Calculated properties

| Formula | Space group | Case | Method | Result | measured |
|---|---|---|---|---|---|
| LaCu₂Ga | R3̄m | - | r2SCAN meta-GGA | density 7.150 g cm⁻³; average nearest-neighbor distance 2.610 Å; unit-cell parameter a 4.228 Å; unit cell dimension c 15.11 Å; mean bond length between the Cu site and its 10 nearest neighbours 2.785 Å | - |
| Ca₃AlN | Pm3̄m | - | r2SCAN meta-GGA | density 2.284 g cm⁻³; average nearest-neighbor distance 2.650 Å; unit-cell parameter a 4.894 Å; mean bond length between the Al site and its 12 nearest neighbours 3.460 Å | - |
| AgCuCdSnS₄ | I4̄ | - | r2SCAN meta-GGA | density 4.836 g cm⁻³; average nearest-neighbor distance 2.377 Å; unit-cell parameter a 5.720 Å; unit cell dimension c 11.14 Å; mean bond length between the Sn site and its 4 nearest neighbours 2.435 Å | - |
| TaTiN2 | Pmma | - | DFT (PBEsol) | density 10.50 g cm⁻³; average nearest-neighbor distance 2.171 Å; unit-cell parameter a 5.570 Å; lattice constant b 2.897 Å; unit cell dimension c 5.032 Å; mean bond length between the Ti site and its 6 nearest neighbours 2.170 Å | - |
| Sc2NiZn | P4/mmm | - | r2SCAN meta-GGA | density 5.218 g cm⁻³; average nearest-neighbor distance 2.772 Å; unit-cell parameter a 3.205 Å; unit cell dimension c 6.628 Å; mean bond length between the Zn site and its 12 nearest neighbours 2.991 Å | - |
| Nb₄TaTi₃Si₄ | C2/m | - | r2SCAN meta-GGA | density 7.012 g cm⁻³; average nearest-neighbor distance 2.631 Å; unit-cell parameter a 5.171 Å; lattice constant b 14.32 Å; unit cell dimension c 5.172 Å; lattice angle β of the conventional cell 90.72 ° | - |
| ordered Al₀.₅Ga₀.₅As₀.₅Sb₀.₅ | Cc | - | HSE06 hybrid DFT | density 4.707 g cm⁻³; average nearest-neighbor distance 2.519 Å; unit-cell parameter a 8.375 Å; lattice constant b 8.375 Å; unit cell dimension c 7.233 Å; lattice angle β of the conventional cell 125.3 ° | - |
| Hf₂Zr₈CuAu | I4/mmm | - | r2SCAN meta-GGA | density 8.609 g cm⁻³; average nearest-neighbor distance 3.050 Å; unit-cell parameter a 4.538 Å; unit cell dimension c 25.23 Å; average bond length from Cu to its 12 closest atoms 3.018 Å; average bond length from Au to its 12 closest atoms 3.018 Å | - |
| SrLaPd₂Sb₂ | P3̄m1 | - | DFT (PBEsol) | density 7.395 g cm⁻³; average nearest-neighbor distance 2.875 Å; unit-cell parameter a 4.534 Å; unit cell dimension c 8.612 Å; mean bond length between the Sr site and its 12 nearest neighbours 3.443 Å | - |
| IrCu2 | P-62m | - | r2SCAN meta-GGA | density 13.67 g cm⁻³; average nearest-neighbor distance 2.505 Å; unit-cell parameter a 7.324 Å; unit cell dimension c 2.505 Å; mean bond length between the Ir site and its 11 nearest neighbours 2.592 Å | - |
| Sn₂PtS₃Te₃ | P3m1 | - | r²SCAN+rVV10 | density 6.532 g cm⁻³; average nearest-neighbor distance 2.686 Å; unit-cell parameter a 3.850 Å; unit cell dimension c 18.05 Å; mean bond length between the Pt site and its 3 nearest neighbours 2.505 Å | - |
| LaIrP | I41md | - | r2SCAN meta-GGA | density 9.710 g cm⁻³; average nearest-neighbor distance 2.631 Å; unit-cell parameter a 4.162 Å; unit cell dimension c 14.29 Å; mean bond length between the Ir site and its 3 nearest neighbours 2.393 Å | a = 4.149, c = 14.278 Å (X-ray diffraction) |
| HfPt₃B | Pm3̄m | - | r2SCAN meta-GGA | density 16.86 g cm⁻³; average nearest-neighbor distance 2.296 Å; unit-cell parameter a 4.241 Å; mean bond length between the Pt site and its 2 nearest neighbours 2.121 Å | - |
| Cu₅In | R32 | - | r2SCAN meta-GGA | density 9.182 g cm⁻³; average nearest-neighbor distance 2.594 Å; unit-cell parameter a 4.571 Å; unit cell dimension c 12.97 Å; mean bond length between the Cu site and its 12 nearest neighbours 2.641 Å | - |
| A15 Nb3Ge | Pm-3n | -0.75% uniaxial strain along [110] | r2SCAN meta-GGA | density 8.562 g cm⁻³; average nearest-neighbor distance 2.618 Å; longest Ge–X distance (X = first-shell neighbor) 2.882 Å; mean lateral strain ε_lat 0.340 % | unstrained Nb3Ge (β-W type, Pm-3n): density = 8.47 g/cm³ (X-ray density) |
| TiWNiAl | F4̄3m | - | r2SCAN meta-GGA | density 9.313 g cm⁻³; average nearest-neighbor distance 2.639 Å; unit-cell parameter a 6.094 Å; mean bond length between the W site and its 8 nearest neighbours 2.639 Å | - |
| half-Heusler MgCuSb | - | - | r2SCAN meta-GGA | density 5.880 g cm⁻³; average nearest-neighbor distance 2.679 Å; unit-cell parameter a 6.186 Å; mean bond length between the Cu site and its 8 nearest neighbours 2.679 Å | a = 6.15 Å |
| Nowotny–Juza LiZnAs | - | - | DFT (PBEsol) | density 4.809 g cm⁻³; average nearest-neighbor distance 2.546 Å; unit-cell parameter a 5.881 Å; mean bond length between the As site and its 8 nearest neighbours 2.546 Å | density = 4.58 g/cm³ (zincblende), a = 5.924 Å (fluorite) |
| SnCd₃SeTe₃ | R3m | - | DFT (PBEsol) | density 7.160 g cm⁻³; average nearest-neighbor distance 2.952 Å; unit-cell parameter a 4.223 Å; unit cell dimension c 41.34 Å; d_avg (Cd site to first-shell neighbours) 2.944 Å | - |
| NaSbF₆ | R3̄ | - | r2SCAN meta-GGA | density 3.688 g cm⁻³; average nearest-neighbor distance 1.941 Å; mean bond length between the Sb site and its 6 nearest neighbours 1.896 Å | - |
| Ge2O3 | P21/c | - | r2SCAN meta-GGA | density 5.870 g cm⁻³; average nearest-neighbor distance 1.895 Å; unit-cell parameter a 6.867 Å; lattice constant b 4.890 Å; unit cell dimension c 7.137 Å; lattice angle β of the conventional cell 114.1 ° | - |
| Zr₂Ni₂Ga | Cmmm | - | r2SCAN meta-GGA | density 7.531 g cm⁻³; average nearest-neighbor distance 2.532 Å; unit-cell parameter a 3.906 Å; lattice constant b 12.80 Å; unit cell dimension c 3.260 Å; mean bond length between the Zr site and its 13 nearest neighbours 2.950 Å | - |
| TiSe₃ | Cmcm | - | rVV10 | density 5.220 g cm⁻³; average nearest-neighbor distance 2.511 Å; unit-cell parameter a 5.401 Å; lattice constant b 18.70 Å; unit cell dimension c 3.588 Å; d_avg (Se site to first-shell neighbours) 2.634 Å | - |
| CaCd₅P₄ | P3̄m1 | - | r2SCAN meta-GGA | density 5.493 g cm⁻³; average nearest-neighbor distance 2.687 Å; unit-cell parameter a 4.262 Å; unit cell dimension c 13.95 Å; d_avg (Cd site to first-shell neighbours) 2.736 Å | - |